DFT results

| crystal | space group | system | expt. | functional | remark | bulk modulus K [GPa] |
|---|---|---|---|---|---|---|
| ordered Hf0.5Ti0.5Ir3 | Fm-3m, cubic | - | - | SevenNet-0 (machine-learned potential) | - | 280 |
| lutetium zinc fluoride (LuZnF5) | C2/c, monoclinic | - | - | PET-OMat-S (machine-learned potential) | - | 93 |
| La2RhAl4Ge2 | I4/mmm | - | - | MACE-MPA-0 (machine-learned potential) | - | 87 |
| Mg4BaGeSi2 | P4/mmm, tetragonal | - | - | SevenNet-0 (machine-learned potential) | - | 48 |
| HfCs2F4Br2 | C2/m, monoclinic | - | - | DFT (PBEsol) | - | 13 |
| TaSn2 intermetallic | Fddd, orthorhombic | - | - | r2SCAN meta-GGA | - | 112 |
| zincblende SrO | F-43m, cubic | - | SrO (Fm-3m): bulk modulus 88 GPa (ultrasonics) | AM05 | doubtful | 63 |
| lead zirconium tantalum oxide (Pb2ZrTaO6) | Fm-3m, cubic | - | - | DFT (PBEsol) | - | 185 |
| vanadium tantalum boride (VTa3B4) | Pmm2, orthorhombic | - | - | MACE-MPA-0 (machine-learned potential) | - | 319 |
| CO2 | Cmce | - | CO2 (Pa-3): bulk modulus 8 GPa (from measured speeds of sound) | rVV10 | - | 10 |
| Sc4AuCu2Ga intermetallic | R-3m, rhombohedral | - | - | DFT (PBEsol) | - | 101 |
| barium strontium oxide (Ba2SrO3) | C2/m, monoclinic | C2 configuration | - | rigid-ion Morse (force field) | - | 62 |
| Cd2AuAg3Ge2S4Se4 | C2, monoclinic | - | - | PET-MAD-S 1.6 (machine-learned potential) | - | 43 |
| TiTaNbCo intermetallic | F-43m, cubic | - | - | DFT (PBEsol) | - | 189 |
| Au2Cu3NiSn2 intermetallic | Amm2, orthorhombic | - | - | r2SCAN meta-GGA | - | 119 |
| strontium lead sulfide (Sr4PbS5) | I4/m, tetragonal | - | - | PET-MAD-S 1.6 (machine-learned potential) | - | 53 |
| niobium carbide (Nb2C) | P-3m1, trigonal | - | - | r2SCAN meta-GGA | - | 234 |
| ScAg2Zn intermetallic | Fm-3m, cubic | - | - | r2SCAN meta-GGA | - | 98 |
| CsSc5S8 | C2/m | - | - | MACE-MPA-0 (machine-learned potential) | - | 45 |
| Ag7In intermetallic | Fm-3m, cubic | - | - | r2SCAN meta-GGA | - | 99 |
| calcium boride (CaB6) | Pm-3m, cubic | - | bulk modulus 170 GPa (powder, synchrotron XRD in a diamond anvil cell at room temperature) | DFT (PBEsol) | - | 153 |
| NbC | F-43m | - | NbC (Fm-3m): bulk modulus 300 GPa (ultrasonic) | PET-MAD-S 1.6 (machine-learned potential) | - | 202 |
| Fe3In2 intermetallic | R-3m, rhombohedral | - | - | MACE-MPA-0 (machine-learned potential) | - | 84 |
| Rh3Ag2 intermetallic | R-3m, rhombohedral | - | - | SevenNet-l3i5 (machine-learned potential) | - | 162 |